- Zr<sub>2</sub>NiP<sub>2</sub> (P6<sub>3</sub>/mmc, #194): r²SCAN volume 16.1 A^3/atom
- V<sub>0.062</sub>In<sub>0.938</sub>N (P6<sub>3</sub>mc, #186), statistically disordered mixed crystal: r²SCAN volume 15.4 A^3/atom
- Hf0.5Zr0.5N (Fm-3m), random alloy: r²SCAN volume 11.8 A^3/atom
- V<sub>0.25</sub>Bi<sub>1.75</sub>Te<sub>3</sub> (R-3m, #166), statistically disordered mixed crystal: r2SCAN+rVV10 volume 34.0 A^3/atom
- La<sub>4</sub>Zr<sub>3</sub>O<sub>12</sub> (P1, #1): r²SCAN volume 14.7 A^3/atom
- NZP-type BaTi<sub>4</sub>(PO<sub>4</sub>)<sub>6</sub>: r²SCAN volume 13.2 A^3/atom
- Ca3Cu2Ge2P4 (P-3m1): r2SCAN+rVV10 volume 20.3 A^3/atom
- ZrTi<sub>2</sub>Te<sub>6</sub> (P-31m, #162): r2SCAN+rVV10 volume 28.5 A^3/atom
- ScRuP (P-62m, #189): r²SCAN volume 14.9 A^3/atom
- Ti<sub>4</sub>O<sub>7</sub> (tetratitanium heptaoxide) (P1, #1): r2SCAN+U volume 10.8 A^3/atom [experiment: Ti4O7 (P-1): volume = 10.59 Å³/atom (diffraction)]
- TiAl3C3 (P63/mmc): r²SCAN volume 10.9 A^3/atom
- CuGa<sub>0.625</sub>Al<sub>0.375</sub>Te<sub>2</sub> (I-42d, #122), statistically disordered mixed crystal: r2SCAN+rVV10 volume 26.9 A^3/atom
- YAlSi (Cmcm, #63): r²SCAN volume 19.6 A^3/atom [experiment: volume = 19.57 Å³/atom (diffraction)]
- LaHo<sub>3</sub>S<sub>6</sub> (P2<sub>1</sub>/m, #11): r²SCAN volume 23.7 A^3/atom
- Tl<sub>2</sub>InBr<sub>5</sub> (I4mm, #107): r2SCAN+rVV10 volume 36.6 A^3/atom
- In<sub>2</sub>RuI<sub>8</sub> (C2/m, #12): r2SCAN+rVV10 volume 39.0 A^3/atom